PET-MAD-S 1.6 (machine-learned potential) predicts that ordered Si$_{0.5}$Ge$_{0.5}$ in Pm, no. 6 has a V/N of 21.4 Å^3/atom.

MACE-MPA-0 (machine-learned potential) gives ZnNb$_2$Se$_6$ in P4$_2$/mnm, no. 136 a V/N of 23.8 Å^3/atom.

PET-OMAD-S (machine-learned potential) predicts that spinel CoNi$_2$S$_4$ in Fd$\bar{3}$m, no. 227 (+1.2% biaxial strain parallel to (001)) has a V/N of 14.3 Å^3/atom.

MACE-MPA-0 (machine-learned potential) predicts that ordered Mg$_{0.5}$Zn$_{0.5}$O in R$\bar{3}$m, no. 166 (uniaxially strained by +4.5% along [0001]) has a V/N of 10.2 Å^3/atom.

DFT (PBEsol) gives ordered PbS$_{0.6}$Se$_{0.4}$ in R$\bar{3}$m, no. 166 (+1.5% biaxial strain parallel to (0001)) a V/N of 27.0 Å^3/atom.

MACE-MPA-0 (machine-learned potential) predicts that Ca$_2$FeMoBi$_4$ in P$\bar{4}$m2, no. 115 (under 6 GPa) has a V/N of 24.1 Å^3/atom.

PBE+D3 gives ordered LiZn$_{0.25}$Cd$_{0.75}$As in P$\bar{4}$3m, no. 215 (under 2 GPa) a V/N of 18.9 Å^3/atom.

DFT-LDA gives ordered Si$_{0.5}$Sn$_{0.5}$ in R$\bar{3}$m, no. 166 a V/N of 25.6 Å^3/atom.

SevenNet-0 (machine-learned potential) predicts that CrPt2CoO4 in C2/m (remark: doubtful: it relaxed to a cell whose proportions differ from the given one's by over 8%) has a V/N of 11.9 Å^3/atom.

PET-OMat-S (machine-learned potential) predicts that VCrAs2 in P-3m1, No. 164 has a V/N of 15.8 Å^3/atom.

MACE-MPA-0 (machine-learned potential) predicts that MnAuNiGe in F$\bar{4}$3m, no. 216 has a V/N of 15.0 Å^3/atom.

GFN1-xTB (tight binding) gives brookite TiO2 in Pbca a V/N of 9.6 Å^3/atom. Measurements on TiO2 (Pbca) find a volume of 10.72 Å³/atom (diffraction).

DFT-LDA gives ZrTe2 in P-3m1 (at 3 GPa) a V/N of 26.7 Å^3/atom.

PET-MAD-S 1.6 (machine-learned potential) predicts that NbHf3O8 in C222 (+1.6% uniaxial strain along [100]) has a V/N of 13.9 Å^3/atom.

PBE+SOC predicts that PbSnSSe in R3m (+0.8% biaxial strain in the (0001) plane) has a V/N of 27.4 Å^3/atom.

rev-vdW-DF2 gives Mo$_3$NbS$_8$ in P$\bar{6}$m2, no. 187 a V/N of 18.3 Å^3/atom.

PBE+D3(BJ) gives Sb$_2$Te$_3$ in R$\bar{3}$m, no. 166 a V/N of 31.4 Å^3/atom. When it is measured, the volume is 31.24 Å³/atom (diffraction).

DFT-LDA predicts that Zr2CO in Imma has a V/N of 12.0 Å^3/atom.

optB88-vdW predicts that rutile SnO$_2$ (uniaxially strained by -0.8% along [001]) has a V/N of 12.9 Å^3/atom. As measured, unstrained SnO2 (P42/mnm) has a volume of 11.92 Å³/atom (diffraction).

DFT-LDA predicts that WTaC$_2$ in P4/mmm, no. 123 has a V/N of 10.5 Å^3/atom.

GFN1-xTB (tight binding) gives TiSSe in P-3m1 (remark: doubtful: it relaxed to a cell whose proportions differ from the given one's by over 8%) a V/N of 18.2 Å^3/atom.

rigid-ion Morse (force field) gives MgZn3O4 in Pm (at 6 GPa) a V/N of 11.3 Å^3/atom.

DFT (PBE) gives SrCaTi2O6 in P4/mmm a V/N of 12.0 Å^3/atom.

MACE-MPA-0+D3(BJ) (machine-learned potential) gives Bi$_3$Sb$_5$ in R3m, no. 160 (-1.5% biaxial strain parallel to (0001)) a V/N of 31.6 Å^3/atom.

MACE-MPA-0 (machine-learned potential) predicts that ordered Sn$_{0.5}$Si$_{0.5}$O$_2$ in P6$_3$, no. 173 has a V/N of 19.8 Å^3/atom.

PET-MAD-S 1.6 (machine-learned potential) gives Cu3Au-type PdCu$_3$ (-3% biaxial strain parallel to (001)) a V/N of 12.0 Å^3/atom. Experiment gives unstrained PdCu3 (Pm-3m) a volume of 12.56 Å³/atom (diffraction).

MACE-MPA-0 (machine-learned potential) predicts that ordered Sn$_{0.5}$Si$_{0.5}$C in P$\bar{4}$m2, no. 115 has a V/N of 13.3 Å^3/atom.

CHGNet 0.3.0 (machine-learned potential) predicts that PbCdS2 in P4/mmm has a V/N of 24.5 Å^3/atom.

MACE-MPA-0 (machine-learned potential) gives L12 Ni$_3$Fe (uniaxially strained by -0.5% along [001]) a V/N of 11.1 Å^3/atom. Measurements on unstrained Ni3Fe (Pm-3m) find a volume of 11.14 Å³/atom (diffraction).

DFT (PBEsol) predicts that ordered Sn$_{0.25}$Ge$_{0.75}$S in Pm, no. 6 (uniaxially strained by -0.5% along [100]) has a V/N of 20.6 Å^3/atom.

non-SCC DFTB (tight binding) gives SiO$_2$ in C2/c, no. 15 a V/N of 13.9 Å^3/atom. When it is measured, the volume is 17.22 Å³/atom (diffraction).

r2SCAN meta-GGA gives MgZn$_2$SeTe$_2$ in Cm, no. 8 a V/N of 28.1 Å^3/atom.